formula & space group & case & measured & method & remark & atomic volume [Å³/atom] \\
\hline
Ba2Nb5O9 & P4/mmm & - & volume 13.29 Å³/atom (diffraction) & r²SCAN & - & 13.4 \\
FeCoSi & Pnma, no. 62 & P = 10 GPa & - & CHGNet 0.3.0 (machine-learned potential) & - & 10.2 \\
ScTiP2 & P4/mmm, no. 123 & - & - & r²SCAN & - & 17.0 \\
HgAlInS2Te2 & C2, no. 5 & - & - & PET-MAD-S 1.6 (machine-learned potential) & - & 29.7 \\
InGa6As6Sb & R3m, no. 160 & P = 2 GPa & - & r²SCAN & - & 23.7 \\
Cr2NiCu & P4/mmm, no. 123 & - & - & HSE12 & doubtful: it relaxed to a cell whose proportions differ from the given one's by over 8% & 13.5 \\
Ti5VFe6 & Immm, no. 71 & - & - & GGA-PBEsol & - & 12.2 \\
Co2Ni3Pd3 & P2/m & -1% uniaxial strain along [010] & - & GGA-PBEsol & - & 12.0 \\
Fe5Co6In & Immm & +1.6% biaxial strain in the (001) plane & - & GGA-PBEsol & - & 11.8 \\
4H-zinc monosulfide & - & uniaxially strained by -1% along [0001] & unstrained ZnS (4-layer polytype, P63mc): volume 19.81 Å³/atom (diffraction) & SevenNet-l3i5 (machine-learned potential) & - & 20.2 \\
C10H18Br2N4S2Sn & P-1, no. 2 & P = 3 GPa & C10H18Br2N4S2Sn (P-1) at ambient pressure: volume 11.75 Å³/atom (293 K, diffraction) & r2SCAN+D3(BJ) & - & 9.6 \\
SrPdF6 & R-3m & - & - & N12 & - & 13.0 \\
Ba2Sc2S5 & Ima2 & - & - & GGA-PBEsol & - & 26.6 \\
C4H7I2NTe2 & Cc & +2.4% uniaxial strain along [001] & - & GGA-PBEsol & - & 16.8 \\
TiPt3Al5 & Imm2 & +1% uniaxial strain along [100] & - & r²SCAN & - & 17.5 \\
In4NPSb2 & R3m, no. 160 & - & - & GGA-PBEsol & - & 27.0 \\
ditungsten nitride & P42/mnm, no. 136 & - & - & AM05 & - & 12.4 \\
dicopper selenide & P-3m1, no. 164 & - & Cu2Se (F-43m): volume 16.60 Å³/atom (diffraction) & optPBE-vdW & - & 16.5 \\
Hg4ZnSeTe4 & R3m & -1% uniaxial strain along [0001] & - & Stillinger-Weber (force field) & - & 31.3 \\
KHI2 & R-3m, no. 166 & - & - & AM05 & - & 47.9 \\
Ga2BiSbO8 & Immm & - & - & MS1 & - & 11.5 \\
Ta3Ni4 & I4/mmm & -0.8% biaxial strain in the (110) plane & - & GGA-PBEsol & - & 13.4 \\
ZrNi2In5 & I4/mmm, no. 139 & +0.5% biaxial strain parallel to (001) & - & AM05 & - & 18.4 \\
Fe13Sn3 & Pm-3m, no. 221 & - & - & PET-OMat-S (machine-learned potential) & - & 13.2 \\
M'-lutetium orthotantalate & P2/c, no. 13 & +1.5% biaxial strain parallel to (010) & unstrained LuTaO4 (P2/c): volume 11.92 Å³/atom (diffraction) & GGA-PBEsol & - & 12.0 \\
rock-salt ZrC & Fm-3m & - & volume 12.98 Å³/atom (298 K, diffraction) & GGA-PBEsol & - & 12.7 \\
Ti6SnBi2 & P-62m, no. 189 & - & - & r2SCAN+SOC & - & 19.8 \\
InGaWO6 & P-31c, no. 163 & - & - & r²SCAN & - & 11.4 \\
C13H6F3I2N & P212121, no. 19 & - & volume 13.91 Å³/atom (120 K, diffraction) & HSE06+D3 & - & 14.2 \\
TaNb9 & P4/mmm & +2% biaxial strain in the (001) plane & - & GGA-PBEsol & - & 17.7 \\
CsNaTeSe & P3m1, no. 156 & - & - & HSE & - & 40.9 \\
Pb3MnBi2O9 & P-3m1, no. 164 & - & - & HSE & - & 14.2 \\